NaFeO2 (C2/m) by r2SCAN+rVV10 (remark: doubtful) => mean atomic volume 10.4 Å3/atom [measured: NaFeO2 (Pna21): volume = 13.60 Å³/atom (diffraction)]
PdSe (P42/m), uniaxial strain ε = -1% along [100] by DFT-PBEsol => mean atomic volume 19.5 Å3/atom [measured: unstrained PdSe (P42/mbc): volume = 19.50 Å³/atom (153 K, diffraction)]